Simulation summary

[HSE06 hybrid DFT] Cu2InAlO4 [P-3m1]: calculated smallest direct gap = 3.235 eV
[HSE06@PBE] Ge3SiO8 [P2/m], +0.8% uniaxial strain along [001]: calculated smallest direct gap = 3.657 eV
[GGA-PBE] Ga3AlO6 [Cm]: calculated smallest direct gap = 2.473 eV; vs experimental value: Al0.5Ga1.5O3 (alloy, monoclinic beta, C2/m): band gap = 5.15 eV (film, XPS energy loss onset)
[HSE06 hybrid DFT] InGaAl2O6 [R3]: calculated smallest direct gap = 4.805 eV
[HSE06@PBE] diamond (carbon), +1% biaxial strain in the (111) plane: calculated smallest direct gap = 6.766 eV; vs experimental value: unstrained C (Fd-3m): smallest direct gap = 7.3 eV (ultraviolet reflectance with Kramers-Kronig analysis)
[AM05] ZrGeSi2O8 [C2/m, #12], at 2 GPa: calculated smallest direct gap = 2.971 eV
[GGA-PBE] titanium orthosilicate [I41md, #109], +1.5% biaxial strain in the (100) plane: calculated smallest direct gap = 1.518 eV
[optB88-vdW] YSb5O12 [R-3m, #166]: calculated smallest direct gap = 3.368 eV
[DFT-LDA] Mg2CdZn2Te5 [Imm2, #44], +0.75% biaxial strain in the (010) plane: calculated smallest direct gap = 1.224 eV
[GGA-PBEsol] SnGe2SiO8 [P3, #143], at 5 GPa: calculated smallest direct gap = 3.076 eV
[HSE06 hybrid DFT] LaCuS2 [P21/c, #14], -1% uniaxial strain along [010]: calculated smallest direct gap = 2.251 eV
[HSE06 hybrid DFT] cubic distrontium silicide [Fm-3m, #225]: calculated smallest direct gap = 0.778 eV